Mg₃Y₂Si₃N₈ (#6), substitutional Al impurity at the Si site (site 2 of 2), site fraction 1/6 / vdW-DF2 / theoretical widest gap near the Fermi level: 1.591 eV / theoretical gap between filled and empty levels: 0.000 eV
L10 VPt(101) surface, 11.0-Å-thick slab / r2SCAN / work function: 5.1 eV
EuHBr (P4/nmm), (100) surface, 10.1 Å film / TASK / net magnetic moment: 2.3 μB per atom
HfZrMoRh (#99), substitutional Pd impurity at the Rh site, site fraction 1/8 / r²SCAN+D3(BJ)-ATM+SOC / density of states within about 0.4 eV of the Fermi level: 0.746 states/eV per atom
Pb3O4 (P42/mbc), Bi substituting for Pb (6-fold site), 1 in 12 / r2SCAN / net spin moment of the cell: 0.999 μB / largest spin moment on one atom: 0.146 μB
AgCu₃Ni₂Sn₂(112̄0) surface (#166), 6.4-Å-thick slab / PBEsol / theoretical band gap: 0.0 eV
Ta₄WRu, (110)-oriented slab, approximately 9 Å thick, with Os on the outermost Ru sites / PBEsol / mean distance to the nearest neighbour: 2.678 Å / height between the outermost atoms: 6.725 Å / distance from a replaced site to the nearest atom of the rest of the film: 2.569 Å
Cs₂MnCl₆(110) surface (#225), 10.7-Å-thick slab / r2SCAN / net magnetic moment: 0.3 μB per atom
Sc₄FeZn₃(110) surface (#123), 11.3-Å-thick slab / HSE06 (remark: doubtful) / work function: 3.8 eV
CaCoNiGe₂(100) surface (#119), 7.9-Å-thick slab / r2SCAN / work function: 4.2 eV
Mg₃Ir₂Cu(100) surface (#65), 4.3-Å-thick slab / LDA (remark: doubtful: it includes the strain energy of another functional's geometry) / surface energy: 1.6 J/m²
V₂AlC MAX phase (#194) / HSE06 / density of states within about 0.4 eV of the Fermi level: 0.414 states/eV per atom
BaCu2P4 (Fddd) / r²SCAN+SOC (remark: doubtful: it includes the strain energy of another functional's geometry) / formation energy: -0.6 eV per atom
Tl₂RuCl₂Br₄(110) surface (#12), 5.7-Å-thick slab / PBEsol / surface energy: 0.1 J/m²
Cd₂ZrO₄ (#95) / MACE-MPA-0 (machine-learned potential) / elastic constant C44: 50.14 GPa / highest zone-centre vibration of the computed cell: 620.6 cm⁻¹ / Poisson's ratio (Hill average): 0.363 / longitudinal speed of sound in a polycrystal: 5.340 km/s / transverse speed of sound in a polycrystal: 2.478 km/s / elastic Debye temperature: 337.9 K
WIrCo2 (Cmcm), (001) surface, 8.3 Å film / optB88-vdW / density of states within about 0.2 eV of the Fermi level: 0.988 states/eV per atom / spin polarisation near the Fermi level: -26.16 % / largest spin moment on one atom: 0.761 μB
In₄P₂AsSb(112̄0) surface (#156), 6.4-Å-thick slab / HISS / ionization potential: 5.7 eV
MnAlTe4 (P2/m) / HSE06 / largest spin moment on one atom: 3.908 μB
Ti₄AuAsN₂(112̄0) surface (#187), 7.7-Å-thick slab / r²SCAN+D3(BJ)-ATM / density of states within about 0.2 eV of the Fermi level: 0.507 states/eV per atom
KInH (R-3m), neutral In vacancy, 24-atom cell / r²SCANh / theoretical widest gap near the Fermi level: 0.347 eV / theoretical gap between filled and empty levels: 0.000 eV
MoCr₄(100) surface (#87), 9.7-Å-thick slab / BEEF-vdW / density of states within about 0.2 eV of the Fermi level: 1.000 states/eV per atom
MgZn₃Te₄ (#156) / sX-LDA / theoretical smallest direct gap: 1.965 eV [lab value: MgZn3Te4 (alloy, F-43m): band gap = 2.4 eV (UV-vis-NIR transmittance)]
CsK₂AsO₄(100) surface (#121), 12.7-Å-thick slab / HSE06 / theoretical smallest direct gap: 4.437 eV
PdSe2 (Pa-3), W substituting for Pd, 1 in 8 / r²SCAN+SOC (remark: doubtful: it includes the strain energy of another functional's geometry) / substitution energy: 0.4 eV